ordered CuS0.4Se0.2Te0.4 (R3m) | r2SCAN | heat of formation -0.2 eV per atom
AlZrTa (Cmme) | WC (remark: doubtful: it includes the strain energy of another functional's geometry) | heat of formation 0.0 eV per atom
K2Na2ZrS3Se (Cm) | PET-OMat-S (machine-learned potential) | heat of formation -1.3 eV per atom
ordered Mg0.5Cd0.5CN2 (R-3m), 1:1 superlattice | LDA | heat of formation -0.4 eV per atom
Ni3Sn2Pb (R32) | r2SCAN | heat of formation -0.1 eV per atom
RhPt2NiAl4 (Cmmm) | BLYP (remark: doubtful: it includes the strain energy of another functional's geometry) | heat of formation -0.8 eV per atom
HgIn2Te3Se (Cm) | PET-OMAD-S (machine-learned potential) | heat of formation -0.3 eV per atom
Ti6AgSn (P-6m2) | MS1 (remark: doubtful: it includes the strain energy of another functional's geometry) | heat of formation -0.2 eV per atom
VWS4 (Amm2) | HSE06+D3(BJ) (remark: doubtful) | heat of formation -1.1 eV per atom
Al2In2P2AsSb (P1) | LAK (remark: doubtful: it includes the strain energy of another functional's geometry) | heat of formation -0.5 eV per atom
ZrNbSe2Te2 (P2/m) | PET-OMat-S (machine-learned potential) (remark: doubtful: it includes the strain energy of another functional's geometry) | heat of formation -0.9 eV per atom
Y2Pt3PdGa2 (P3m1) | PBEsol | heat of formation -1.0 eV per atom
Ti6PdIn (Pm-3) | SCAN+rVV10 | heat of formation -0.3 eV per atom
Ti4AgAl5 (P4/mmm) | HSE06 | heat of formation -0.4 eV per atom
LiAgCu (P3m1) | r2SCAN | heat of formation 0.0 eV per atom
Si13C (I-4m2) | HSE06 | heat of formation 0.1 eV per atom
SrNi2Si (Pmmn) | r2SCAN+rVV10 | heat of formation -0.5 eV per atom
SnC5Si2 (I-4) | r2SCAN+SOC (remark: doubtful: it includes the strain energy of another functional's geometry) | heat of formation 0.5 eV per atom
Au5Ag (P-6m2) | PET-OMAD-S (machine-learned potential) | heat of formation 0.0 eV per atom
HfZr2VN4 (P2/m) | PBEsol | heat of formation -1.7 eV per atom
C15 YIr2 (Fd-3m) | PBEsol | heat of formation -0.8 eV per atom; vs experiment: formation enthalpy -178.2 kJ/mol, or -0.6156 eV/atom (powder, direct synthesis calorimetry at 1473 K)
CaPdSiN (P4/nmm) | r2SCAN | heat of formation -1.1 eV per atom
ordered Hf0.25Ti0.75NBr (Pm) | rVV10 | heat of formation -1.6 eV per atom
Cu3PS4 (P-43m) | PET-OMAD-S (machine-learned potential) | heat of formation -0.3 eV per atom
PbS2 (Pnnm) | HSE06 | heat of formation -0.3 eV per atom
MnCo2FeN (P4/mmm) | LDA | heat of formation -0.2 eV per atom
AgBC4P2N2 (Cmm2) | PET-OMAD-S (machine-learned potential) | heat of formation 0.7 eV per atom
KInCl4 (I-4) | MS2 (remark: doubtful: it includes the strain energy of another functional's geometry) | heat of formation -1.5 eV per atom
Zr3Nb3Ir2 (Pmm2) | optB88-vdW (remark: doubtful: it includes the strain energy of another functional's geometry) | heat of formation -0.4 eV per atom
LaZnAl (C2/m) | PBEsol | heat of formation -0.3 eV per atom
RbTcF6 (Fm-3m) | SevenNet-0 (machine-learned potential) | heat of formation -2.3 eV per atom
CuAl5 (C2/m) | HSE06 (remark: doubtful: it includes the strain energy of another functional's geometry) | heat of formation 0.0 eV per atom